Calculated properties

According to r2SCAN, hexagonal ZrNbGaC (P-6m2) has a DOS within ~0.2 eV of EF of 0.323 states/eV per atom, a Hill-averaged shear modulus GH of 100.2 GPa, a Hill-averaged Young's modulus of 249.7 GPa, a C11 of 290.0 GPa, a C12 of 97.58 GPa and a C13 of 108.7 GPa.

At the PET-OMat-S (machine-learned potential) level, cubic WPd12 (Im-3) shows a ΔEf of -0.04 eV per atom.

At the MS-PBEl level, tetragonal Ta2Cu3 (P4/nmm) shows a R at 589 nm of 53.39 %, a n(589 nm) of 2.358, an imaginary refractive index (589 nm) of 2.993, a n(193 nm) of 1.423 and an imaginary refractive index (193 nm) of 2.274.

According to r2SCAN, cubic V6CrGe (Pm-3) (external pressure of 9 GPa) has an a-axis lattice constant of 4.644 Å, a D_calc of 7.131 g/cm3, a mean nearest-neighbour distance of 2.336 Å, a distance from chromium to the closest atom in its first coordination shell of 2.580 Å, a d_max from Cr to its first coordination shell of 2.580 Å and a volume change of -3.945 %.

At the HSE06+D3(BJ) level, MgAl2HfO6 (P-3m1) shows a strong optical absorption onset E_onset at 10 μm⁻¹ of 6.646 eV, a R at 589 nm of 8.008 %, a n(589 nm) of 1.789, an imaginary refractive index (589 nm) of 0.000, a n(193 nm) of 2.053 and an imaginary refractive index (193 nm) of 0.119.

At the HSE12 level, UTcC2 (Pnma) (+4.5% shear strain between [001] and [100]) shows a computed bandgap of 0.00 eV.

At the PBEsol level, trigonal FeCoCd (P3m1) (lattice fixed to that of FeCoIn) shows a magnetic moment per atom of 1.28 μB per atom.

According to PBEsol, rhombohedral ordered Cd0.5Zn0.5S0.5Se0.5 (R3m) has a D_calc of 5.087 g/cm3, a mean nearest-neighbour distance of 2.400 Å, an a-axis lattice constant of 4.052 Å, a c-axis lattice parameter of 19.90 Å and a mean bond length between the Cd site and its 4 nearest neighbours of 2.539 Å.

At the r2SCAN-L level, tetragonal Na2GeMoN4 (I-4) shows a computed Eg^dir of 1.965 eV.

According to r2SCAN, SrMg2Ta2O8 (R3m) has an average volume per atom of 13.9 Å3/atom.

According to PBEsol, tetragonal Zr2Ta2FeCo (P42_12) has a DOS within ~0.4 eV of EF of 1.175 states/eV per atom.

At the PET-OMat-S (machine-learned potential) level, monoclinic Co3Ag4Cu (P2/m) shows a ΔEf of 0.38 eV per atom.

According to LAK, tetragonal ordered CsCaP0.5As0.5 (P4mm) has a hole effective mass (harmonic mean over directions) of 1.318 m0.

According to LDA (VWN), rhombohedral PdZrF6 (R-3) (external pressure of 4.5 GPa) has a DOS within ~0.2 eV of EF of 1.074 states/eV per atom.

According to HSE06+D3(BJ), BiSbSe2Te (P3m1) (on the lattice of InSbSe2Te) has a computed bandgap of 0.47 eV. As measured, unstrained BiSbSe2Te (alloy, R-3m) has a band gap of 0.16 eV (300 K, onset of infrared transmittance).

At the HSE06 level, tetragonal TmMn2Ge2 (I4/mmm) ((110) plane strained biaxially by -3%) shows a magnetic moment per atom of 1.80 μB per atom.

According to LDA, Mg7SnO8 (R-3m) has an electron effective mass m* of 0.84 m0.

At the PBEsol level, tetragonal TiAg (I4_1/amd) shows a K0 of 121 GPa.

According to HSE06, hexagonal BN has a computed Eg^dir of 4.817 eV. When BN (hexagonal (layered), P63/mmc) is measured, the smallest direct gap is 6.42 eV (film, 300 K, photocurrent excitation spectroscopy).

At the PBEsol level, tetragonal Zr4Pd5In (P4/mmm) (remark: without LO-TO splitting) shows a highest Γ-point phonon frequency of 197 cm⁻¹.

At the PBEsol+SOC level, tetragonal U2RuGa8 (P4/mmm) (+1.6% [001] uniaxial strain) (remark: not the ground state; doubtful) shows a DOS within ~0.4 eV of EF of 1.170 states/eV per atom, a maximum spin magnetic moment on a single atom of 1.049 Bohr magnetons and a highest atom-resolved orbital moment mL in absolute value of 1.217 Bohr magnetons.

According to HSE06, trigonal ordered Cd0.125Zn0.875O (P3m1) (+2% biaxial strain in (11-20), no Poisson relaxation) (remark: doubtful: two programs disagree under PBEsol) has an E(ε) − E(0) of 9.068 meV per atom.

According to r2SCAN, AlO (Imm2) (-2% biaxial strain in the (010) plane) (remark: doubtful) has an electron effective mass m* of 0.66 m0.

At the r2SCAN level, cubic Ti7Te (Fm-3m) (external pressure of 3 GPa) shows a DOS within ~0.2 eV of EF of 1.252 states/eV per atom.

According to MGGAC, orthorhombic perovskite BaTiO3 (remark: doubtful) has a hole effective mass (harmonic mean over directions) of 1.243 m0.

According to PBEsol, rhombohedral Li3O2 (R-3m) (remark: doubtful) has an average volume per atom of 14.0 Å3/atom.

According to HSE06, GeSn6C (R3m) has a DOS within ~0.2 eV of EF of 0.215 states/eV per atom.

According to PET-OMAD-S (machine-learned potential), orthorhombic Sc2TaCo (Imm2) ((010) plane strained biaxially by +1%) has an average volume per atom of 17.8 Å3/atom.

At the HISS level, TiNb3S4Se4 (P3m1) (at 4.5 GPa) (remark: doubtful: the cells may be in different spin or electronic states, so their differences needn't come from the stated change) shows a magnetic moment per atom of 0.08 μB per atom.

At the PET-OMAD-S (machine-learned potential) level, monoclinic Pb2SiGe2 (Cm) shows a Hill-averaged shear modulus GH of 18.24 GPa, a Hill-averaged Young's modulus of 48.26 GPa, an isotropic Poisson ratio (VRH) of 0.323, a polycrystalline longitudinal sound velocity of 3.192 km/s, a transverse elastic wave velocity in the polycrystal of 1.633 km/s and a ΘD (elastic) of 178.2 K.

According to r2SCAN, orthorhombic NiPdZn10 (Imm2) (+2.25% [010] uniaxial strain) has an a-axis lattice constant of 8.086 Å, a length of lattice vector b of 8.709 Å, a c-axis lattice parameter of 4.632 Å, a D_calc of 8.338 g/cm3, a mean nearest-neighbour distance of 2.628 Å and a distance from zinc to the closest atom in its first coordination shell of 2.620 Å.

At the PBEsol level, MgZnHg2Te4 (I-42m) shows a ΘD (elastic) of 161.5 K.